compound & symmetry & case & functional & theoretical VBM–CBM gap [eV] & experiment \\
\hline
(11$\bar{2}$0)-oriented LaCaAsSe surface & R3m & 8.6 Å thick film & HISS & 1.69 & - \\
(110)-oriented Al$_{2}$VTi surface & P4/mmm & 7.7 Å thick film & HSEsol & 0.00 & - \\
TiSn3S2Se6 & Cm & - & HSE06+D3 & 0.78 & - \\
LiYBaSe$_{3}$ & P2$_{1}$/m & - & AM05 & 1.31 & - \\
(010)-oriented Al$_{2}$GaNiPd$_{2}$Hf$_{3}$ surface & Amm2 & 18.2 Å thick film & HISS & 0.00 & - \\
Ru$_{2}$WSi & - & (110)-oriented film, thickness: approx. 8 Å, indexing: ordered cell & HSE06 & 0.00 & - \\
(100)-oriented NiPdPtCo surface & I$\bar{4}$m2 & 7.5 Å thick film & BLYP & 0.00 & - \\
(111)-oriented RuSr$_{2}$H$_{6}$ surface & Fm$\bar{3}$m & 13.0 Å thick film & LDA & 2.16 & - \\
SnCdNaKS$_{4}$ & C2 & - & TASK & 3.54 & - \\
AlFrPo$_{2}$ & C2/c & - & HSE12 & 2.36 & - \\
WSnZnO$_{6}$ & P$\bar{3}$1c & - & HSE06 & 3.80 & - \\
(11$\bar{2}$0)-oriented Al$_{2}$B$_{2}$P$_{3}$Sb surface & R3m & 5.5 Å thick film & HLE17 & 0.00 & - \\
(001)-oriented Cr$_{3}$C surface & Pnma & 4.5 Å thick film & HSE06 & 0.00 & - \\
(100)-oriented Ga$_{2}$Ag$_{2}$SSe$_{3}$ surface & C2 & 5.4 Å thick film & HISS & 2.87 & - \\
CdS & R3m & (11-20) surface, 8.2 Å film & HSE06 & 2.73 & bulk CdS (P63mc): band gap 2.42 eV \\
Al$_{3}$BP$_{4}$ & Cm & - & GW (G0W0 from r2SCAN) & 2.08 & - \\